PdSn, thin film exposing the (010) face, about 8 Å thick / PBE / work function φ 4.32 eV
ordered Hf0.25Zr0.75O2 [Amm2], neutral V_Zr (site 2 of 2), 24-atom cell, from the pure elements / MACE-MPA-0 (machine-learned potential) / energy of formation 15.27 eV
CrB-type CaSi [Cmcm] / revPBE+D3(BJ) / DOS within ~0.2 eV of EF 0.415 states/eV per atom / average vF 3.938 10⁵ m/s
cadmium aluminum selenide (CdAl2Se4) [I4_1/amd] / vdW-DF-cx / calculated maximum bandgap in the neighbourhood of the Fermi energy 1.410 eV / calculated energy gap between occupied and unoccupied states 1.410 eV [observed: CdAl2Se4 (I-4): band gap = 3.07 eV (single crystal, 85 K, transmittance and reflectance)]